DFT results

[r²SCAN] alpha-Ti, at 3 GPa: mean atomic volume = 17 Å³ per atom; vs experimental value: Ti (P63/mmc) at ambient pressure: volume = 17.66 Å³/atom (diffraction)
[PET-OMAD-S (machine-learned potential)] MgCdTe2 (P3m1): mean atomic volume = 34 Å³ per atom